Computed values

Within BLYP, marcasite-type ruthenium diantimonide is found to have an energy of formation of -0.09 eV per atom. Experiment gives it a formation enthalpy of -50.4 kJ/mol (give or take 0.016, by direct synthesis calorimetry). Within DFT-r2SCAN, MgCu2-type ZrZn2 is found to have an energy of formation of -0.37 eV per atom. As measured, ZrZn2 (Fd-3m) has a formation enthalpy of -148 kJ/mol (298 K). hexagonal Pd2Ge [P-62m] was studied in DFT-PBE, where its energy of formation equals -0.53 eV per atom. baghdadite (Ca3ZrSi2O9) was studied in B3LYP, where its energy of formation equals -3.42 eV per atom.